DFT results

formula, space group, system, method, remark, result, measured
Ga3Al4P7, I-4m2, -, DFT-r2SCAN, -, crystal density 3.099 g/cm^3; average nearest-neighbour interatomic distance 2.367 Å; a-axis lattice constant 3.868 Å; c 38.25 Å; average distance from the P site to its 4 nearest neighbors 2.368 Å, -
tetragonal Cd2GeSe4, I-42m, "(001)-plane biaxial strain: +2.4%, cell clamped out of plane", DFT-PBEsol, -, static k value 10.8, -
tetragonal lithium oxide (Li2O), P4_2/mnm, +0.75% [100] uniaxial strain, DFT-PBEsol, -, ΔE vs. the undeformed cell 0.017 meV atom⁻¹; stress along the uniaxial loading direction (positive for tension) 0.082 GPa, -
K2NaLiZn2Se4, C222, -, DFT-r2SCAN, -, lowest Γ-point phonon frequency excluding acoustic modes (imaginary reported as negative) 65.02 1/cm; mean high-frequency relative permittivity 4.687; static refractive index n(0) averaged over directions 2.165, -
cubic mercury telluride, F-43m, +2% [111] uniaxial strain, PET-OMAD-S+D3(BJ) (machine-learned potential), -, volume 33.6 Å3/atom, unstrained HgTe (F-43m): volume 34.01 Å³/atom (diffraction)
monoclinic Ca3AlGa2Si2NbO14, C2, -0.5% [100] uniaxial strain, DFT-r2SCAN, -, a-axis lattice constant 13.92 Å; unit-cell parameter b 8.076 Å; c 4.961 Å; crystal density 3.928 g/cm^3; average nearest-neighbour interatomic distance 1.806 Å; minimum distance from Ga to its nearest neighbors 1.830 Å, -
monoclinic ordered Hg0.75Zn0.25Te, Pm, -1.2% [100] uniaxial strain, DFT-r2SCAN, -, ΔE vs. the undeformed cell 0.946 meV atom⁻¹; stress along the uniaxial loading direction (positive for tension) -0.740 GPa, -
cubic Rb2AuBr, Fm-3m, -, vdW-DF3-opt2, without LO-TO splitting, highest Γ-point phonon frequency 81 1/cm, -
AgCuGa2S2Te2, C2, -, optPBE-vdW, -, heat of formation -0.40 eV/atom, -
cubic Be2RuH6, Fm-3m, -, r²SCAN+D3(BJ), -, theoretical electronic band gap 2.85 eV, -
orthorhombic BiSc2AlN4, Pmmm, -, SevenNet-0 (machine-learned potential), -, B0 216 GPa, -
cubic HfFe4Au, F-43m, -, DFT-HSE06, -, volume 14.6 Å3/atom, -
monoclinic SrZn2AlSi, C2, -, rev-vdW-DF2, -, DOS within ~0.4 eV of EF 0.232 states/eV per atom, -
hexagonal Co3Ir, P-6m2, -, PBEsol+DMFT, -, theoretical electronic band gap 0.00 eV, -
tetragonal ordered MgS0.5Se0.5, P-4m2, -, DFT-HSE06, -, theoretical minimum direct band gap 3.856 eV, -
rhombohedral CdMn2TiO6, R3, -, N12-SX, -, theoretical electronic band gap 2.07 eV, -